DFT results

Task: estimate the r²SCAN result for Y8P3S4 [C2/m, no. 12].
Answer: theoretical density 4.49 g/cm^3, energy above the lowest-energy combination of other phases 16 meV atom⁻¹, cohesive energy of the solid 5.67 eV per atom and density of states at the Fermi level 0.36 per eV per atom

Q: What does HSE give for MgGa2GeN4 [Cmc21] (temperature: 300)?
A: The BTE-calculated κ_latt in the direction of easiest heat flow at 300 K (DFT-HSE06) is 98.59 W/m-K, the mean lattice contribution to the thermal conductivity at 300 K with all elements monoisotopic (Boltzmann equation, HSE06) is 95.47 W/m-K, the Γ_4ph/Γ_total of heat-carrying modes (300 K, BTE, HSE06) is 2.4 %, the phonon mean-free-path at a normalised accumulated thermal conductivity of 0.5 at 300 K (Peierls–Boltzmann equation, HSE06) is 478.8 nm, the κL along a at 300 K (HSE06, BTE) is 82.31 W/m-K and the lattice thermal conductivity along the b axis at 300 K from the Boltzmann transport equation with HSE06 is 85.04 W/m-K.

Task: estimate the r²SCAN result for Na2Zn2SiS5 [P2_1, no. 4].
Answer: theoretical density 2.79 g/cm^3, energy above the lowest-energy combination of other phases 46 meV atom⁻¹ and cohesive energy of the solid 3.52 eV per atom

Q: What does a photodiode's simulation (drift-diffusion from r²SCAN+rVV10 and HSE06, with an input set by hand) give for Ga5P3Se3 [Pmc21] (wavelength: 430, thickness: 400, diameter: 20, bias: 0.8, gap: HSE06, bands: semilocal, shift: 0.07) (remark: with an input set by hand)?
A: The photodiode cut-off frequency is 28.22 GHz, the quantum efficiency at a wavelength of 430 nm is 84 %, the bandwidth-efficiency product is 23.61 GHz and the saturation photocurrent density is 6427.3 A/cm².

Task: estimate the r²SCAN+rVV10 result for GaAlSi2As2 [Pmn2_1, no. 31].
Answer: volume 21.7 Å³ per atom

Q: What does r²SCAN give for the copper chromium telluride CuCr2Te4 [Fd-3m, no. 227]?
A: The volume is 25.1 Å³ per atom.

Task: estimate the r²SCAN result for Na8Li(CN2)3(N3)3 [R3m, no. 160].
Answer: shear modulus 15 GPa and modulus of elasticity 39 GPa

Q: What does HSE give for M'-yttrium orthotantalate [P2/c, no. 13]?
A: The computed band gap is 5.76 eV.
Measurements on it find an optical gap of 5.1 eV (at an unstated temperature, from absorption and luminescence, on a powder).

Q: What does r²SCAN give for MgAl2SiAs4 [I-42m, no. 121]?
A: The bulk elastic modulus is 71 GPa.

Task: estimate the linear response in r²SCAN result for nickel disilicide (NiSi2) [Fm-3m, no. 225] (spin-orbit: if heavy).
Answer: electron-phonon mass enhancement parameter λ 0.27

Task: estimate the r²SCAN result for WRe8C [Pmn21].
Answer: shear modulus 179 GPa and modulus of elasticity 465 GPa

Task: estimate the HSE result for the thallium dysprosium selenide TlDySe2 [R-3m, no. 166] (remark: without spin-orbit coupling).
Answer: assured p-type complexity factor at the HSE06 level 1.1, assured hole DOS mass mdh calculated with the HSE06 hybrid functional 0.28 m_0, n-type Fermi surface complexity factor Nv*K* from HSE06 6.9, HSE06 electron effective mass along the lightest direction 0.54 m_0, HSE06 electron effective mass along the heaviest direction 1.16 m_0 and minimum same-k energy spacing from the lowest conduction band to the next near the conduction band minimum in HSE06 0.01 eV

Task: estimate the DD-RSH-CAM with spin-orbit coupling result for rock-salt SrTe [Fm-3m].
Answer: computed band gap 2.68 eV
Measurements on it find a smallest direct gap of 3.6 eV (optical spectroscopy).

Q: What does r²SCAN give for AlGe2Si2As [Imm2, no. 44]?
A: The ΔEf is -0.17 eV per atom.

Task: estimate the rev-vdW-DF2 result for NaWN2 [R-3m].
Answer: computed band gap 0.00 eV

Q: What does r²SCAN give for the (0001) surface of YThO2N [P3m1, no. 156] (remark: may be polar)?
A: The E_surf is 0.99 J m-2.